{"compound": "SnMn3", "space_group": "P6_3/mmc, #194", "method": "r2SCAN+rVV10", "density of states within about 0.2 eV of the Fermi energy [states/eV per atom]": 0.952, "electron spin polarization in an energy window around E_F [%]": -13.45, "largest local spin magnetic moment μ_spin [μB]": 2.798, "measured": "ordered moment 3 μB (for Mn, by neutron diffraction)"}
{"compound": "Fe (iron)", "space_group": "Im-3m, #229", "system": "-0.8% isotropic strain within the (001) plane", "method": "DFT-LDA", "calculated energy gap [eV]": 0.0, "measured": "unstrained Fe (Im-3m): band gap 0 eV (a metal, no gap)"}
{"compound": "FeCu6GeS8", "space_group": "F-43m, #216", "method": "DFT-LDA", "calculated energy gap [eV]": 0.0}
{"compound": "ordered AlTe0.5Se0.5", "space_group": "R3m, #160", "method": "PET-OMAD-S+D3(BJ) (machine-learned potential)", "modulus of rigidity (Hill average) [GPa]": 10.40, "Young's modulus (Voigt–Reuss–Hill average) [GPa]": 28.47, "elastic tensor component C11 [GPa]": 77.16, "elastic tensor component C12 [GPa]": 28.39, "elastic tensor component C13 [GPa]": 17.93, "elastic tensor component C33 [GPa]": 52.35}
{"compound": "GeSi5C2", "space_group": "R3m", "system": "+2% biaxial strain in the (0001) plane", "method": "DFT (PBEsol)", "unit-cell parameter a [Å]": 3.365, "cell length c [Å]": 35.92, "calculated density [g/cc]": 3.354, "mean nearest-neighbour distance [Å]": 2.071, "d_min(C–first shell) [Å]": 1.898, "distance from carbon to the furthest atom in its first coordination sphere [Å]": 2.022}
{"compound": "Mo3NbN4", "space_group": "P-3m1, #164", "method": "PET-MAD-S 1.6 (machine-learned potential)", "bulk modulus K [GPa]": 297}
{"compound": "ordered Si0.5Ge2.5N4", "space_group": "Pm, #6", "system": "+1.5% uniaxial strain parallel to [001]", "method": "r2SCAN meta-GGA", "calculated energy gap [eV]": 2.9}
{"compound": "BaFCl", "space_group": "P4/nmm, #129", "system": "-1.5% biaxial (100) strain at constant perpendicular cell length", "method": "DFT (PBEsol)", "CBM effective mass [m_e]": 0.53}
{"compound": "ReVHf", "space_group": "Imma, #74", "method": "PET-MAD-S 1.6 (machine-learned potential)", "min. optical phonon freq. at Γ (imag. as negative) [cm⁻¹]": 117.1}
{"compound": "YbNaTe2", "space_group": "R-3m, #166", "method": "HSEsol", "remark": "4f levels left out", "calculated energy gap [eV]": 1.8}
{"compound": "β-Ga2O3", "space_group": "C2/m", "method": "DFT (PBEsol)", "static dielectric constant κ": 12, "measured": "static permittivity 10.2"}
{"compound": "Zr2LaKO6", "space_group": "P4/mmm, #123", "method": "DFT (PBE)", "remark": "doubtful: it includes the strain energy of another functional's geometry", "ΔE_f [eV atom⁻¹]": -3.2}
{"compound": "TiHfPb2O6", "space_group": "Pmm2, #25", "method": "HSE06 hybrid DFT", "calculated energy gap [eV]": 3.5}
{"compound": "Ti2NbHfO8", "space_group": "Cm, #8", "system": "-1.6% isotropic strain within the (100) plane", "method": "DFT (PBEsol)", "remark": "doubtful", "density of states within about 0.4 eV of the Fermi energy [states/eV per atom]": 0.315}
{"compound": "cubic tin telluride", "method": "r2SCAN meta-GGA", "remark": "doubtful: the gap is so narrow that the bands may be crossed or inverted", "calculated energy gap [eV]": 0.1, "measured": "band gap 0.18 eV (NaCl type, 300 K)"}
{"compound": "Sc2InN3", "space_group": "P-3m1", "method": "TPSS", "calculated E_g (direct) [eV]": 2.173}